PBE+U predicts that hexagonal tungsten trioxide [P6/mmm, hexagonal] has a volume of 15.4 Å³ per atom. As measured, it has a volume of 14.99 Å³/atom (diffraction).

PBE predicts that a (11-20)-oriented rhombohedral AgCuBr<sub>2</sub> surface [R3m, rhombohedral] (8.4 Å film) has a mean distance to the nearest neighbour of 2.480 Å, a distance between the film's outermost nuclei of 7.085 Å and a shortest distance between two atoms of 2.396 Å.

r2SCAN gives a neutral Si vacancy (site 5 of 5) in Si5C4Ge [Cm] (30-atom cell, from the pure elements) (remark: doubtful) a defect formation energy of 0.02 eV.

PBEsol predicts that LiCu3Al4O8 [C2] has a calculated widest gap near the Fermi level of 1.227 eV and a calculated gap between filled and empty levels of 1.227 eV.

PBE predicts that CdZnSe2 [P3m1] has a lattice constant a of 4.203 Å, a lattice constant c of 6.950 Å, a density of 5.243 g/cm³, a mean distance to the nearest neighbour of 2.535 Å and a shortest distance between two atoms of 2.480 Å.

PBEsol gives a (100)-oriented orthorhombic Zn<sub>3</sub>S<sub>2</sub>Se surface [Imm2, orthorhombic] (7.6 Å film) an electron affinity of 3.19 eV.

PBE predicts that Fe<sub>Ni</sub> in rhombohedral nickel oxide [R-3m, rhombohedral] (1 in 14) (remark: doubtful: the moment doesn't fit the electron count, so bands are partly filled on this k-mesh) has a net spin moment of the cell of 2.388 μB and a largest spin moment on one atom of 3.389 μB.

PBE+D3(BJ) gives Se<sub>Cl</sub> in hexagonal bismuth tellurochloride [P6<sub>3</sub>mc, hexagonal] (1 in 8) (remark: doubtful: the moment doesn't fit the electron count, so bands are partly filled on this k-mesh) a net spin moment of the cell of 0.886 μB and a largest spin moment on one atom of 0.199 μB.

LDA predicts that a sheet of monoclinic WMo<sub>3</sub>O<sub>12</sub> [Cm, monoclinic] (1 layer) has a hole mass (harmonic mean over directions) of 1.165 m_e.

LDA gives a (100)-oriented tetragonal Sc<sub>2</sub>S<sub>2</sub>Se surface [I-4m2, tetragonal] (11.3 Å film) a work function of 5.86 eV.

PBEsol predicts that Ga<sub>Zn</sub> (site 2 of 2) in trigonal MgZnO<sub>2</sub> [P3m1, trigonal] (12.5% Ga) has a lattice constant a of 3.269 Å, a lattice constant c of 10.34 Å, a mean distance from the doped site to its 4 nearest neighbours of 1.903 Å and a change in volume per atom of 0.790 %.

MACE-MPA-0 (machine-learned potential) predicts that monoclinic InAl<sub>4</sub>BN<sub>6</sub> [Cm, monoclinic] has a highest zone-centre vibration of the computed cell of 883.3 cm⁻¹.

HSE06 gives wurtzite gallium nitride a calculated band gap of 3.25 eV. In the lab, GaN (P63mc) shows a band gap of 3.4 eV (wurtzite, at Γ).

revTPSS gives a sheet of β-indium monoselenide [P6<sub>3</sub>/mmc, hexagonal] (1 layer) an ionization potential of 6.10 eV.

WC predicts that a (100)-oriented tetragonal SrPbHf<sub>2</sub>O<sub>6</sub> surface [I-42m, tetragonal] (11.4 Å film) has an electron affinity of 2.63 eV.

PBE gives B20 rhodium germanide [P2<sub>1</sub>3, cubic] a volume of 15.5 Å³ per atom. When RhGe (Pnma) is measured, the volume is 15.01 Å³/atom (diffraction).

PBE predicts that the (001) surface of Ag2CO3 [P21/m] (9.8 Å film) has an ionization potential of 6.24 eV.

PBE+D3(BJ) predicts that the (11-20) surface of ZnSnAsSb [R3m] (10.6 Å film) (remark: doubtful: it includes the strain energy of another functional's geometry) has a surface energy of 0.66 J/m².

PBEsol predicts that a (110)-oriented orthorhombic Ti<sub>2</sub>ZnSi surface [Pmmm, orthorhombic] (6.8 Å film) has a surface energy of 2.09 J/m².

PBEsol gives C<sub>N</sub> (next to 4 Al and 2 Sc) in monoclinic Sc<sub>3</sub>Al<sub>2</sub>N<sub>5</sub> [C2/m, monoclinic] (1 in 15) (remark: doubtful: the moment doesn't fit the electron count, so bands are partly filled on this k-mesh) a net spin moment of the cell of 0.777 μB and a largest spin moment on one atom of 0.217 μB.

PBE predicts that monoclinic Nb<sub>5</sub>C<sub>2</sub>N<sub>3</sub> [Cm, monoclinic] has a density of states within about 0.4 eV of the Fermi level of 0.451 states/eV per atom.

HSE06 gives a neutral B vacancy in dolomite-type BaB2TiO6 [R-3] (30-atom cell) a calculated gap between filled and empty levels of 1.984 eV, a net spin moment of the cell of 3 μB and a largest spin moment on one atom of 0.732 μB.

GLLB-SC gives a sheet of monoclinic SnPtS<sub>2</sub>Se<sub>2</sub> [Pm, monoclinic] (2 layers) a calculated smallest direct gap of 1.603 eV.

PET-OMAD-S (machine-learned potential) predicts that Ga3Al3Sb2P4 [Cm] has an energy of formation of -0.34 eV per atom.

PBEsol gives a (001)-oriented face-centered tetragonal indium surface (6.9 Å film) (remark: doubtful) a density of states within about 0.2 eV of the Fermi level of 0.555 states/eV per atom.

LDA gives cubic lithium hydride [Fm-3m, cubic] (remark: doubtful: it includes the strain energy of another functional's geometry) an energy of formation of -0.54 eV per atom. In the lab, LiH (Fm-3m) shows a formation enthalpy of -21.61 kcal/mol, or -0.4686 eV/atom (rock-salt, 298 K).

PBE predicts that a (111) film of LuGa3 (about 10 Å thick, with Tl for the outermost Ga) has a mean distance to the nearest neighbour of 2.949 Å, a height between the outermost atoms of 8.849 Å and a distance from a replaced site to the nearest atom of the rest of the film of 3.121 Å.

PBE gives a (11-20)-oriented rhombohedral Al<sub>2</sub>PAs surface [R3m, rhombohedral] (9.9 Å film) a mean distance to the nearest neighbour of 2.386 Å, a distance between the film's outermost nuclei of 8.557 Å and a shortest distance between two atoms of 2.334 Å.

PET-OMat-S (machine-learned potential) gives tetragonal Ta<sub>2</sub>VC<sub>3</sub> [I4/mmm, tetragonal] a shear modulus (Hill average) of 186.3 GPa, a Young's modulus (Hill average) of 464.1 GPa, an elastic constant C11 of 563.5 GPa, an elastic constant C12 of 223.3 GPa, an elastic constant C13 of 152.1 GPa and an elastic constant C33 of 555.1 GPa.

HSE03 gives a (010)-oriented orthorhombic Ge<sub>5</sub>Si surface [Imm2, orthorhombic] (18.2 Å film, hydrogen-capped) an electron affinity of 3.67 eV.

PBEsol gives a (010)-oriented monoclinic Al<sub>4</sub>PAsSb<sub>2</sub> surface [Cm, monoclinic] (8.3 Å film) a calculated band gap of 0.82 eV.

MACE-MPA-0+D3(BJ) (machine-learned potential) gives monoclinic In<sub>2</sub>GaAl<sub>2</sub>As<sub>5</sub> [Cm, monoclinic] (remark: without LO-TO splitting) a top optical phonon of 350 cm⁻¹.